LAK gives WAl4 intermetallic (space group Cm) a lattice constant a of 5.254 Å, a lattice constant b of 17.728 Å, a lattice constant c of 5.214 Å and a cell angle β of 99.79 degrees. revPBE predicts that B1 KCl (remark: without LO-TO splitting) has a highest zone-center phonon of 106 cm-1. Experiment gives it a highest zone-centre phonon of 145.4 cm⁻¹. r2SCAN gives Eu3In2P4 (space group Pnnm) a calculated band gap of 0.00 eV. As measured, it has a band gap of 0.5 eV (approximate, from Eg/2kT fit over 130-300 K, resistivity vs temperature). r²SCAN0 predicts that SrTa2O6 (space group Pnma) has a calculated least direct gap of 5.99 eV. In the lab, it shows a band gap of 4.4 eV (orthorhombic). HSE06 predicts that CeTl2P2S7 (space group P2_1/c) has a formation energy of -0.89 eV/atom. optB86b-vdW predicts that La2O6S (space group C2/c) has a lattice constant a of 14.362 Å, a lattice constant b of 4.280 Å, a lattice constant c of 8.372 Å and a cell angle β of 107.07 degrees. Experiment gives La2O6S (C2/c) a = 14.362, b = 4.288, c = 8.391 Å (single crystal, single-crystal diffraction, on the paper's own axes). r²SCAN+D3 gives VLaI5O16 (space group P2_1/c) a volume of 15.2 Å³/atom. Experimentally, it has a volume of 15.52 Å³/atom (293 K, diffraction). r2SCAN gives Heusler SnTiRu2 (space group Fm-3m) a cohesive energy of 5.78 eV per atom. AM05 gives rocksalt CrN (remark: in its own antiferromagnetic order) a magnetic moment of 0.00 μB/atom. HSE06 predicts that weissbergite (TlSbS2) (space group P-1) has a volume of 28.8 Å³/atom. In experiments on it, the volume is 26.66 Å³/atom (diffraction). LDA predicts that Li2SO4·H2O (space group P2_1) has a lattice constant a of 5.352 Å, a lattice constant b of 4.662 Å, a lattice constant c of 7.996 Å and a cell angle β of 106.71 degrees. When Li2SO4·H2O (P21) is measured, a = 5.448, b = 4.834, c = 8.141 Å (single crystal, 90 K, single-crystal X-ray diffraction, on the paper's own axes). LDA predicts that MnBr2 (space group P-3m1) has a formation energy of -0.52 eV/atom. When it is measured, the formation enthalpy is -371.1 kJ/mol (298 K). r²SCAN+D4 gives LaAu intermetallic (space group Pnma) a lattice constant a of 7.606 Å, a lattice constant b of 4.855 Å and a lattice constant c of 5.915 Å. Measurements on it find a = 7.605 Å (single crystal, 295 K, single-crystal X-ray diffraction, on the paper's own axes). revPBE+D3 predicts that Ni2MnIn intermetallic (space group Fm-3m) (remark: D3 may have made this false) has a lattice constant a of 5.979 Å. Experimentally, it has a = 6.071 Å (L2_1, X-ray diffraction). RPBE gives chalcopyrite ZnSiP2 an isotropic shear modulus of 52.3 GPa, an isotropic Young's modulus of 128 GPa, an isotropic Poisson's ratio of 0.226, an elastic constant C11 of 128 GPa, an elastic constant C12 of 50.2 GPa and an elastic constant C13 of 55.5 GPa. G₀W₀@r²SCAN gives rock-salt YN (space group Fm-3m) (on the r2SCAN structure) a calculated band gap of 1.17 eV. Experiment gives it a band gap of 1.5 eV. vdW-DF2 gives yttrium boride (YB6) (space group Pm-3m) a lattice constant a of 4.123 Å. Measurements on YB6 (Pm-3m) find a = 4.08 Å (CaB6 type). BLYP predicts that pyrochlore Ta2Sn2O7 has a lattice constant a of 10.827 Å. In experiments on it, a = 10.48 Å (pyrochlore). r²SCAN, at 300 K with vibrations predicts that rocksalt MgS has a volume of 17.9 Å³/atom. Measurements on it find a volume of 17.61 Å³/atom (diffraction). MS2 predicts that Cd4P2I3 (space group Pbca) has a formation energy of -0.30 eV/atom. revPBE+D3 predicts that platinum selenide (Pt5Se4) (space group P2_1/c) has a formation energy of -0.27 eV/atom. As measured, Pt5Se4 (P21/c) has a formation enthalpy of -265.4 kJ/mol (298 K). PET-OMat (a learned potential that was trained on PBE), at its own relaxed structure and not DFT's predicts that orthorhombic PbCl2 has a volume of 28.2 Å³/atom. In experiments on it, the volume is 25.91 Å³/atom (diffraction). HSE06, Reuss's bound, as under hydrostatic pressure predicts that PdCoO2 delafossite has a bulk modulus of 225 GPa. Experiment gives it a bulk modulus of 224 GPa (3-layer polytype, powder, high-pressure XRD to 10 GPa). CAM-B3LYP gives manganese zinc arsenide (Mn2ZnAs2) (space group P-3m1) (at the r2SCAN geometry) a calculated band gap of 3.50 eV.